DFT results

According to PBEsol, rhombohedral TiNaNBr (R3m, no. 160) (biaxial ε∥ = -1%, (11-20) plane) has a cell volume per atom of 15.6 Å3/atom.
At the MACE-MPA-0 (machine-learned potential) level, TaNbAsP (Imm2) (at 5 GPa) shows a cell volume per atom of 16.1 Å3/atom.
At the PBEsol level, orthorhombic ZnMnCdS3 (Imm2, no. 44) (biaxial ε∥ = +1.5%, (001) plane) shows a cell volume per atom of 21.3 Å3/atom.
At the PBE level, monoclinic ZnPb2SSe2 (Cm, no. 8) shows a cell volume per atom of 28.7 Å3/atom.
When TlSbO3 (P6322) is measured, the volume is 17.40 Å³/atom (diffraction). According to PET-OMAD-S (machine-learned potential), TlSbO3 (R-3) has a cell volume per atom of 17.9 Å3/atom.
At the rigid-ion Morse (force field) level, tetragonal TiSn2Ba3O9 (P4/mmm, no. 123) (biaxial ε∥ = +1.6%, (100) plane) shows a cell volume per atom of 13.9 Å3/atom.
At the MACE-MPA-0 (machine-learned potential) level, tetragonal SnCuO2 (I4mm, no. 107) shows a cell volume per atom of 16.2 Å3/atom.
At the PET-OMat-S+D3(BJ) (machine-learned potential) level, 2H-SnS2 (P-3m1) (-1.2% biaxial strain in the (0001) plane) shows a cell volume per atom of 22.3 Å3/atom.
According to PBE+D3(BJ), TaSn3Se8 (P2/m) (+0.5% biaxial strain in the (010) plane) has a cell volume per atom of 25.3 Å3/atom.
At the PBE level, LaBiTi2O6 (P4/mmm) shows a cell volume per atom of 12.6 Å3/atom.
In the lab, unstrained SnWO4 (Pnna) shows a volume of 13.65 Å³/atom (diffraction). At the PBEsol level, alpha-SnWO4 (biaxial ε∥ = +2.4%, (010) plane) shows a cell volume per atom of 14.1 Å3/atom.
Experiment gives Ba3PbO (Pm-3m) a volume of 32.54 Å³/atom (diffraction). At the PBEsol level, inverse perovskite Ba3PbO (Pm-3m) shows a cell volume per atom of 32.2 Å3/atom.
According to PBEsol, Zn2SSe (P3m1) (-3.6% biaxial strain in the (0001) plane) has a cell volume per atom of 19.7 Å3/atom.
According to PBE+D3(BJ), orthorhombic AuAsH4 (Cmmm, no. 65) (external pressure of 4.5 GPa) has a cell volume per atom of 9.5 Å3/atom.
Experimentally, unstrained SiC (F-43m) has a volume of 10.35 Å³/atom (diffraction). At the EDIP (force field) level, 3C-SiC (biaxial ε∥ = -1.5%, (111) plane) shows a cell volume per atom of 10.1 Å3/atom.
According to PBE, orthorhombic Nb2AsP (Imm2, no. 44) (biaxial ε∥ = -1.5%, (001) plane) has a cell volume per atom of 16.7 Å3/atom.
When CeC3O6H3 (R3m) is measured, the volume is 10.49 Å³/atom (296 K, diffraction). According to MACE-MPA-0 (machine-learned potential), rhombohedral CeC3O6H3 (R3m, no. 160) has a cell volume per atom of 10.6 Å3/atom.
According to PBEsol, trigonal Cd3PBi (P3m1, no. 156) (external pressure of 2 GPa) has a cell volume per atom of 23.6 Å3/atom.
At the PW91 level, orthorhombic AlInAsSb (Pmm2, no. 25) (biaxial ε∥ = +2.4%, (001) plane) shows a cell volume per atom of 30.3 Å3/atom.
According to PBE+D3(BJ), TiNbS4 (P-6m2) has a cell volume per atom of 18.5 Å3/atom.
At the PBE level, KRb3Ni2O4 (Amm2) shows a cell volume per atom of 23.0 Å3/atom.
According to r²SCAN+D3(BJ), Mg2ZnAs2 (I4/mmm) has a cell volume per atom of 22.6 Å3/atom.
According to PBE, GaAlSb2 (R3m) has a cell volume per atom of 30.2 Å3/atom.
When unstrained TiSr2O4 (I4/mmm) is measured, the volume is 13.58 Å³/atom (diffraction). According to rigid-ion Morse (force field), Ruddlesden-Popper TiSr2O4 (I4/mmm, no. 139) (biaxial ε∥ = -1.5%, (100) plane) has a cell volume per atom of 13.6 Å3/atom.
At the PBE level, hexagonal Ru4GeSi (P-6m2, no. 187) (external pressure of 6 GPa) shows a cell volume per atom of 13.6 Å3/atom.
When unstrained Fe3O4 (Fd-3m) is measured, the volume is 10.57 Å³/atom (diffraction). At the SevenNet-0 (machine-learned potential) level, magnetite (Fe3O4) (biaxial ε∥ = +2.4%, (001) plane) (remark: not the ground state) shows a cell volume per atom of 11.4 Å3/atom.
According to PET-OMAD-S (machine-learned potential), trigonal ZnBeCd4Se2Te4 (P3m1, no. 156) has a cell volume per atom of 29.2 Å3/atom.
Measurements on GaP (F-43m) find a volume of 20.24 Å³/atom (diffraction). At the MACE-MPA-0 (machine-learned potential) level, hexagonal GaP shows a cell volume per atom of 21.0 Å3/atom.
According to PET-OMAD-S (machine-learned potential), trigonal Zn2HgCdSe4 (P3m1, no. 156) (biaxial ε∥ = +1%, (0001) plane) has a cell volume per atom of 25.7 Å3/atom.
As measured, TiO2 (P42/mnm) at ambient pressure has a volume of 10.41 Å³/atom (diffraction). According to MACE-MPA-0 (machine-learned potential), rutile TiO2 (external pressure of 7.5 GPa) has a cell volume per atom of 10.3 Å3/atom.
Experimentally, NbLiO3 (R3c) at ambient pressure has a volume of 10.61 Å³/atom (293 K, diffraction). At the MACE-MPA-0 (machine-learned potential) level, monoclinic NbLiO3 (C2/m, no. 12) (external pressure of 12 GPa) shows a cell volume per atom of 10.8 Å3/atom.
When unstrained Ni2V (Immm) is measured, the volume is 11.57 Å³/atom (diffraction). According to PBEsol, Pt2Mo-type Ni2V (Immm, no. 71) (+1.5% uniaxial deformation along [100]) has a cell volume per atom of 11.0 Å3/atom.